DFT results

Calculations on Sr2PtIn6 (P-3m1) with DFT (PBEsol) yield an atomic volume of 25.4 Å³ per atom.

Calculations on TaIrO4 (C2/m) with r²SCAN+D3(BJ)-ATM yield an atomic volume of 13.2 Å³ per atom.

With DFT (PBEsol), we obtain for ordered Sc₀.₂₅Al₀.₇₅N (P4̄3m) an atomic volume of 11.4 Å³ per atom.

Calculations on ZrRh₆Ga (P4/mmm) with DFT (r2SCAN) yield an atomic volume of 14.6 Å³ per atom.

Calculations on SrNi5P2 (Immm) with PET-OMat-S (machine-learned potential) yield an atomic volume of 13.9 Å³ per atom.

Calculations on Cs₂MgCl₄ (I4/mmm) with MS1 yield an atomic volume of 32.4 Å³ per atom. Measurements on Cs2MgCl4 (Pnma) find a volume of 34.72 Å³/atom (diffraction).

With DFT (PBEsol), we obtain for Zr₅In₃ (Fmmm) an atomic volume of 21.5 Å³ per atom.

With hybrid DFT (HSE06), we obtain for MgCuP (P6₃mc) an atomic volume of 15.1 Å³ per atom.

With vdW-DF-cx, we obtain for Sc₃Ir₂Ni (P4/mmm) an atomic volume of 16.0 Å³ per atom.

With DFT (r2SCAN), we obtain for strontium hexaboride (Pm3̄m) an atomic volume of 10.5 Å³ per atom.

With r²SCAN+D3(BJ)-ATM, we obtain for ordered Mg₀.₅Zn₀.₅S (Pnma) an atomic volume of 19.7 Å³ per atom.

Calculations on Rh₂Pt (I4/mmm) with MACE-MPA-0 (machine-learned potential) yield an atomic volume of 14.6 Å³ per atom.

With DFT (PBEsol), we obtain for FeCo₃Ni₂ (C2/m) an atomic volume of 10.5 Å³ per atom.

With MACE-MPA-0 (machine-learned potential), we obtain for Y₂HfRh₂ (P4/mbm) an atomic volume of 21.7 Å³ per atom.

Calculations on Sn₃PbSi₂ (I4̄m2) with PET-OMat-S (machine-learned potential) yield an atomic volume of 31.7 Å³ per atom.

Calculations on scheelite yttrium niobate with r²SCAN+D3(BJ) yield an atomic volume of 12.2 Å³ per atom. When YNbO4 (C2/c) is measured, the volume is 12.36 Å³/atom (diffraction).

Calculations on Ba₂PtNi (R3m) with MACE-MPA-0 (machine-learned potential) yield an atomic volume of 37.3 Å³ per atom.

Calculations on KRhSe2 (P-3m1) with hybrid DFT (HSE06) yield an atomic volume of 23.0 Å³ per atom.

Calculations on Pd₆Ga₆AlCd₂ (R3̄) with optPBE-vdW yield an atomic volume of 17.9 Å³ per atom.

Calculations on silica (P6₃22) with hybrid DFT (HSE06) yield an atomic volume of 16.0 Å³ per atom. In experiments on SiO2 (P3121), the volume is 12.62 Å³/atom (diffraction).

Calculations on HfTiSi₂O₈ (Immm) with hybrid DFT (HSE06) yield an atomic volume of 9.6 Å³ per atom.

With DFT (r2SCAN), we obtain for LaY₂Sc₂ (P4/mbm) an atomic volume of 31.5 Å³ per atom.

With PET-OMat-S (machine-learned potential), we obtain for PrTeCl (P4/nmm) an atomic volume of 28.0 Å³ per atom.

With DFT-LDA, we obtain for LaBi₂Sb₂ (Cmcm) an atomic volume of 29.2 Å³ per atom.